V2Cu3Au in Pm was studied in PET-OMat-S (machine-learned potential), where its enthalpy of formation equals 0.11 eV atom⁻¹.

Within r2SCAN, Fe3Co2Ni7 in C2 (remark: doubtful: it includes the strain energy of another functional's geometry) is found to have an enthalpy of formation of -0.11 eV atom⁻¹.

AgCo₄NbTi₂ in P2/m was studied in PBEsol, where its enthalpy of formation equals -0.20 eV atom⁻¹.

Within PET-MAD-S 1.6 (machine-learned potential), Al₄GaAu₃La₂ in P4̄m2 is found to have an enthalpy of formation of -0.81 eV atom⁻¹.

ordered BaMgAuSi₁.₅Ge₀.₅ in C2 was studied in PBEsol (remark: doubtful: it relaxed to a cell whose proportions differ from the given one's by over 8%), where its enthalpy of formation equals -0.51 eV atom⁻¹.

Within HSE06, In₂Rh₃S₂ shandite is found to have an enthalpy of formation of -0.72 eV atom⁻¹.

Pt₃Rh₅ in P4/mmm was studied in PBEsol, where its enthalpy of formation equals -0.02 eV atom⁻¹.

Within r2SCAN, Ti2TaSi6 in C222 is found to have an enthalpy of formation of -0.52 eV atom⁻¹.

Al₂Te₅ in I4/m was studied in LDA, where its enthalpy of formation equals -0.30 eV atom⁻¹.

Within r2SCAN, Ba2Ga2SnGeSb6 in Pm is found to have an enthalpy of formation of -0.37 eV atom⁻¹.

Within PBEsol, Sn₂Ti₃N₅ in C2/m is found to have an enthalpy of formation of -0.74 eV atom⁻¹.

Within HSE06, Al₂Ga₃In₂P₇ in R3m (remark: doubtful: it includes the strain energy of another functional's geometry) is found to have an enthalpy of formation of -0.49 eV atom⁻¹.

Within optB86b-vdW, LaAg2CdIn in P4/mmm (remark: doubtful: it includes the strain energy of another functional's geometry) is found to have an enthalpy of formation of -0.22 eV atom⁻¹.

CuAu-type copper indium disulfide was studied in MACE-MPA-0 (machine-learned potential), where its enthalpy of formation equals -0.50 eV atom⁻¹. In the lab, CuInS2 (I-42d) shows a formation enthalpy of -221.7 kJ/mol.

Within PBEsol, Pt₃Pd₅Si in Imm2 is found to have an enthalpy of formation of -0.21 eV atom⁻¹.

Within r2SCAN, InHg₂AgSeS₃ in Cm is found to have an enthalpy of formation of -0.38 eV atom⁻¹.

Zr₃Hf₂BN₄ in C2/m was studied in r2SCAN, where its enthalpy of formation equals -1.78 eV atom⁻¹.

Within SevenNet-l3i5 (machine-learned potential), Ba3ScAlBi4 in Cm is found to have an enthalpy of formation of -0.70 eV atom⁻¹.

Within r2SCAN+D3(BJ), ZrHf₂S₅Te in P1 is found to have an enthalpy of formation of -1.73 eV atom⁻¹.

AgHg2GaSe2S2 in Fmm2 was studied in PET-OMat-S (machine-learned potential), where its enthalpy of formation equals -0.32 eV atom⁻¹.

Within PBEsol, SnAuAg₄ in C2/m is found to have an enthalpy of formation of -0.06 eV atom⁻¹.

Within SG4, Rh₈ZrSb₂ in Immm (remark: doubtful: it includes the strain energy of another functional's geometry) is found to have an enthalpy of formation of -0.38 eV atom⁻¹.

Within PBEsol, ordered W₀.₆₂₅Mo₀.₃₇₅ in R32 is found to have an enthalpy of formation of 0.08 eV atom⁻¹.

Within r2SCAN, GeBi2S2Te2 in R3m (remark: doubtful: it includes the strain energy of another functional's geometry) is found to have an enthalpy of formation of -0.22 eV atom⁻¹.